At the r2SCAN meta-GGA level, Ca5Mg3Si4 [P-43m] shows a mean lattice thermal conductivity at 300 K of 3.616 W/(m K) and a mean lattice thermal conductivity at 300 K with a single isotope of each element of 3.651 W/(m K). At the r2SCAN meta-GGA level, rock-salt barium oxide (at a pressure of 1 GPa) shows a mean lattice thermal conductivity at 300 K of 4.328 W/(m K) and a mean lattice thermal conductivity at 300 K with a single isotope of each element of 4.335 W/(m K). Experimentally, BaO (Fm-3m) at ambient pressure has a thermal conductivity of 3 W/(m K) (300 K, experimental value quoted from Landolt-Börnstein). At the DFT (PBEsol) level, lithium arsenide (Li3As) [P63/mmc] (remark: doubtful) shows a mean lattice thermal conductivity at 300 K of 3.047 W/(m K), a lattice thermal conductivity across the c axis at 300 K of 3.066 W/(m K), a lattice thermal conductivity along the c axis at 300 K of 3.011 W/(m K) and a mean lattice thermal conductivity at 300 K with a single isotope of each element of 3.060 W/(m K). At the PET-OMAD-S (machine-learned potential) level, strontium oxide (SrO) [P63/mmc] shows a mean lattice thermal conductivity at 300 K of 7.853 W/(m K), a lattice thermal conductivity across the c axis at 300 K of 7.379 W/(m K), a lattice thermal conductivity along the c axis at 300 K of 8.801 W/(m K) and a mean lattice thermal conductivity at 300 K with a single isotope of each element of 7.877 W/(m K). Measurements on SrO (Fm-3m) find a thermal conductivity of 10 W/(m K) (ceramic, 298 K). Measurements on SrO (cubic, Fm-3m) find a thermal conductivity of 5 W/(m K) (293 K). According to PET-OMat-S (machine-learned potential), GaAl4N5 [R3m] (at a pressure of 4 GPa) has a mean lattice thermal conductivity at 300 K of 136.6 W/(m K), a lattice thermal conductivity across the c axis at 300 K of 172.7 W/(m K) and a mean lattice thermal conductivity at 300 K with a single isotope of each element of 141.6 W/(m K). According to PET-OMAD-S (machine-learned potential), Al5P4Sb [R3m] (-0.5% biaxial strain in the (0001) plane) has a mean lattice thermal conductivity at 300 K of 24.63 W/(m K), a lattice thermal conductivity across the c axis at 300 K of 31.45 W/(m K) and a mean lattice thermal conductivity at 300 K with a single isotope of each element of 24.78 W/(m K). At the PET-OMat-S+D3(BJ) (machine-learned potential) level, aluminum monotelluride (AlTe) [R3m] shows a mean lattice thermal conductivity at 300 K of 8.878 W/(m K), a lattice thermal conductivity across the c axis at 300 K of 12.79 W/(m K), a lattice thermal conductivity along the c axis at 300 K of 1.062 W/(m K) and a mean lattice thermal conductivity at 300 K with a single isotope of each element of 9.429 W/(m K). At the PET-OMat-S (machine-learned potential) level, GeSi4 [R-3m] shows a mean lattice thermal conductivity at 300 K of 61.06 W/(m K), a lattice thermal conductivity across the c axis at 300 K of 70.79 W/(m K), a lattice thermal conductivity along the c axis at 300 K of 41.58 W/(m K) and a mean lattice thermal conductivity at 300 K with a single isotope of each element of 69.08 W/(m K). Experiment gives Si0.8Ge0.2 (alloy, Fd-3m) a thermal conductivity of 9 W/(m K) (298 K, bulk alloy, approximate). According to PET-OMAD-S (machine-learned potential), chalcopyrite magnesium silicon phosphide (at a pressure of 0.5 GPa) has a mean lattice thermal conductivity at 300 K of 15.23 W/(m K), a lattice thermal conductivity across the c axis at 300 K of 15.66 W/(m K), a lattice thermal conductivity along the c axis at 300 K of 14.38 W/(m K) and a mean lattice thermal conductivity at 300 K with a single isotope of each element of 15.51 W/(m K). According to PET-MAD-S 1.6 (machine-learned potential), ScAl3N4 [P3m1] (under biaxial strain of -0.5% in the (0001) plane) has a mean lattice thermal conductivity at 300 K of 91.66 W/(m K), a lattice thermal conductivity across the c axis at 300 K of 116.7 W/(m K), a lattice thermal conductivity along the c axis at 300 K of 41.70 W/(m K) and a mean lattice thermal conductivity at 300 K with a single isotope of each element of 91.73 W/(m K). At the PET-OMat-S (machine-learned potential) level, zinc silicate-II shows a mean lattice thermal conductivity at 300 K of 9.441 W/(m K), a lattice thermal conductivity across the c axis at 300 K of 9.310 W/(m K), a lattice thermal conductivity along the c axis at 300 K of 9.704 W/(m K) and a mean lattice thermal conductivity at 300 K with a single isotope of each element of 9.676 W/(m K). At the PET-OMAD-S+D3(BJ) (machine-learned potential) level, c-boron arsenide (+2% strain applied along the [001] axis) shows a mean lattice thermal conductivity at 300 K of 671.9 W/(m K), a lattice thermal conductivity across the c axis at 300 K of 665.3 W/(m K), a lattice thermal conductivity along the c axis at 300 K of 685.2 W/(m K) and a mean lattice thermal conductivity at 300 K with a single isotope of each element of 723.4 W/(m K). In experiments on unstrained BAs (F-43m), the thermal conductivity is 1320 W/(m K) (295 K). In experiments on unstrained BAs (zincblende, F-43m), the thermal conductivity is 1300 W/(m K) (single crystal, 298 K).